Measurements on unstrained Mo2N (tetragonal, I41/amd) find a = 4.2, c = 8.01 Å. Measurements on unstrained Mo2N (β, tetragonal, I41/amd) find a density of 9.3 g/cm³.
Task: estimate the r²SCAN result for β-Mo$_2$N (+0.8% axial strain in the [110] direction).
Answer: lattice parameter a 4.274 Å, length of lattice vector c 7.911 Å, mass density 9.465 g/cm^3, mean distance to the closest neighbouring atom 2.089 Å, min. N–1NN distance 2.089 Å and longest N–X distance (X = first-shell neighbor) 2.140 Å

Q: What does r²SCAN give for In$_5$N$_2$P$_2$Sb (space group R3m, no. 160) (1 GPa)?
A: The lattice parameter a is 3.949 Å, the length of lattice vector c is 50.34 Å, the mass density is 5.759 g/cm^3, the mean distance to the closest neighbouring atom is 2.349 Å, the min. In–1NN distance is 2.135 Å and the longest In–X distance (X = first-shell neighbor) is 2.539 Å.

Task: estimate the r²SCAN result for ordered CdS$_{0.5}$Te$_{0.5}$ (space group I$\bar{4}$2d, no. 122).
Answer: lattice parameter a 6.224 Å, length of lattice vector c 12.40 Å, mass density 5.315 g/cm^3 and mean distance to the closest neighbouring atom 2.633 Å

Q: What does r²SCAN give for TiVCr2N4 (space group Pmmm)?
A: The lattice parameter a is 2.961 Å, the cell parameter along the b axis is 4.196 Å, the length of lattice vector c is 5.933 Å, the mass density is 5.831 g/cm^3 and the mean distance to the closest neighbouring atom is 2.091 Å.

Q: What does r²SCAN give for V4Mo3Co2 (space group P-3m1) (at 8 GPa)?
A: The lattice parameter a is 4.188 Å, the length of lattice vector c is 7.636 Å, the mass density is 8.727 g/cm^3, the mean distance to the closest neighbouring atom is 2.488 Å and the ⟨d$_{NN}$⟩ (Co site, 14-fold coordination) is 2.720 Å.

Q: What does r²SCAN give for LaZrNO2 (space group I212121)?
A: The lattice parameter a is 5.882 Å, the cell parameter along the b axis is 5.892 Å, the length of lattice vector c is 8.179 Å, the mass density is 6.471 g/cm^3, the mean distance to the closest neighbouring atom is 2.188 Å and the min. O–1NN distance is 2.146 Å.

Q: What does r²SCAN give for Ce2HfO6 (space group P-3m1) (-3% uniaxial strain along [0001])?
A: The lattice parameter a is 3.809 Å, the length of lattice vector c is 8.842 Å, the mass density is 8.292 g/cm^3, the mean distance to the closest neighbouring atom is 2.224 Å, the min. O–1NN distance is 2.078 Å and the longest O–X distance (X = first-shell neighbor) is 2.698 Å.

When CdTiO3 (Pnma) is measured, a = 5.422, b = 7.619, c = 5.307 Å (300 K, high-resolution neutron powder diffraction, on the paper's own axes). When unstrained CdTiO3 (orthorhombic, Pnma) is measured, the density is 6.5 g/cm³ (298 K).
Q: What does r²SCAN give for perovskite CdTiO$_3$ (space group Pnma, no. 62) (+1.6% axial strain in the [001] direction)?
A: The lattice parameter a is 5.404 Å, the cell parameter along the b axis is 7.617 Å, the length of lattice vector c is 5.407 Å, the mass density is 6.215 g/cm^3, the mean distance to the closest neighbouring atom is 2.032 Å and the min. Ti–1NN distance is 1.970 Å.

Q: What does r²SCAN give for ordered Hf$_{2.5}$Zr$_{0.5}$Se$_4$ (space group P1, no. 1) (+0.5% axial strain in the [001] direction)?
A: The lattice parameter a is 7.262 Å, the cell parameter along the b axis is 7.360 Å, the length of lattice vector c is 7.465 Å, the mass density is 8.702 g/cm^3, the mean distance to the closest neighbouring atom is 2.670 Å and the min. Se–1NN distance is 2.635 Å.

Task: estimate the r²SCAN result for HfPd$_2$In (space group P4/mmm, no. 123).
Answer: lattice parameter a 3.366 Å, length of lattice vector c 6.390 Å, mass density 11.61 g/cm^3, mean distance to the closest neighbouring atom 2.831 Å, min. In–1NN distance 2.945 Å and longest In–X distance (X = first-shell neighbor) 3.366 Å

Q: What does PBEsol give for VMoF$_6$ (space group R$\bar{3}$, no. 148)?
A: The lattice parameter a is 5.132 Å, the length of lattice vector c is 13.92 Å, the mass density is 4.094 g/cm^3 and the mean distance to the closest neighbouring atom is 1.968 Å.

Q: What does r²SCAN give for AgPtAu$_6$ (space group I4/mmm, no. 139) ((110) in-plane biaxial strain of +1.5%)?
A: The lattice parameter a is 4.139 Å, the length of lattice vector c is 16.20 Å, the mass density is 17.78 g/cm^3, the mean distance to the closest neighbouring atom is 2.867 Å, the min. Ag–1NN distance is 2.865 Å and the longest Ag–X distance (X = first-shell neighbor) is 2.982 Å.